Task: estimate the r2SCAN result for AlIn3Sc3N7 (space group Cm).
Answer: atomic volume 11.6 Å³ per atom

Q: What does PBEsol give for SnTiBa2O6 (space group P4/mmm) (under 2.5 GPa pressure)?
A: The atomic volume is 13.1 Å³ per atom.

Q: What does r2SCAN give for hcp Co?
A: The atomic volume is 10.6 Å³ per atom.
When it is measured, the volume is 11.07 Å³/atom (diffraction).

Task: estimate the optB86b-vdW result for rutile TiO2 (space group P42/mnm).
Answer: atomic volume 10.5 Å³ per atom
Experiment gives it a volume of 10.41 Å³/atom (diffraction).

Task: estimate the PBE result for AlAsO4 (space group P3121).
Answer: atomic volume 14.6 Å³ per atom
Experiment gives it a volume of 13.61 Å³/atom (173 K, diffraction).

Q: What does PBE give for Ni12PrC6 (space group R-3m)?
A: The atomic volume is 9.9 Å³ per atom.

Task: estimate the PET-MAD-S 1.6 (machine-learned potential) result for SrI2 (space group Pnma) (-1.5% [100] uniaxial strain).
Answer: atomic volume 43.1 Å³ per atom
In experiments on unstrained SrI2 (Pnma), the volume is 42.38 Å³/atom (diffraction).

Q: What does PET-OMat-S+D3(BJ) (machine-learned potential) give for BaSnF4 (space group P4/nmm) (+2% uniaxial strain along [110])?
A: The atomic volume is 17.5 Å³ per atom.

Task: estimate the PBEsol result for YAlO3 (space group P3m1).
Answer: atomic volume 11.8 Å³ per atom
As measured, YAlO3 (P63/mmc) has a volume of 12.34 Å³/atom (diffraction).

Task: estimate the PBE result for GeHf5N8 (space group I-4).
Answer: atomic volume 14.8 Å³ per atom

Task: estimate the r2SCAN result for Nb2Ta2CN3 (space group P4/mmm) (under 8 GPa pressure).
Answer: atomic volume 10.6 Å³ per atom

Q: What does BLYP give for ordered Zn0.5Cd0.5In2O4 (space group F-43m)?
A: The atomic volume is 14.6 Å³ per atom.